Computed values

formula; space group; case; method; remark; result; experiment
InAlBi2; R-3m; -; PET-MAD-S 1.6 (machine-learned potential); -; formation enthalpy 0.11 eV per atom; -
Hf₂Ta₂NbC₅; R-3m; -; r2SCAN; -; formation enthalpy -0.92 eV per atom; -
LiAc₄HgGe₂; R-3m; Mg at the Hg position, 1 out of 4; r2SCAN; -; energy of substitution 1.22 eV; -
(110) Rb₃BrI₂ surface; P4/mmm; slab thickness = 12.1 Å; vdW-DF-C09; doubtful: it includes the strain energy of another functional's geometry; E_surf 0.30 J/m2; -
Pb₆S₅Se; C2/m; -; PBE; -; CBM effective mass 0.16 m_0; -
WMoTe₄; Cm; -; r2SCAN+rVV10; doubtful; CBM effective mass 0.54 m_0; -
2H-WSSe; -; 2D slab, 2-layer slab; rev-vdW-DF2; doubtful; ionization potential 4.60 eV; -
HfZrTaS6; Cm; sheet, 1 layer; PBE+D3(BJ); -; "mean nearest-neighbour (NN) spacing 2.502 Å; vertical height h between the lowest and highest atoms 3.019 Å; cell length a 3.518 Å; b lattice parameter 18.34 Å"; -
SrPbF₄; R-3m; -; LDA; -; theoretical Eg^dir 4.782 eV; -
Ni₂ZnGa; -; slab model of the (110) surface, ~8 Å thick; r2SCAN; -; WF 4.81 eV; -
Cs₂Ca₂BrCl₅; I4/mmm; -; PBE; -; CBM effective mass 0.39 m_0; -
TaNbCN; R-3m; -; PBEsol; -; "cell length a 3.128 Å; lattice constant c 30.68 Å; density 11.49 g/cm³; mean nearest-neighbour (NN) spacing 2.184 Å; shortest nearest-neighbor distance 2.148 Å"; -
Ge2SnSiO8; P1; -; PBEsol; doubtful: the cell and its end members may not have kept one structure; excess enthalpy over a mechanical mixture of C2 GeSiO₄ and C2 GeSnO₄ -0.221 meV per atom; -
SbAsO₄; -; N at the O position (site 3 of 3) in a sheet, 1 out of 16; HSE06@PBE; -; "theoretical occupied-unoccupied gap 2.598 eV; total spin magnetic moment of the cell 1 μB; maximum spin magnetic moment on a single atom 0.295 μB"; -
hexagonal Y2O2S; P-3m1; (11-20) surface, 5.6 Å film; HSE06@PBE; -; theoretical Eg 3.26 eV; bulk Y2O2S (P-3m1): band gap 4.8 eV
Li6CaCl8; Fm-3m; -; LDA; -; cell length a 10.12 Å; -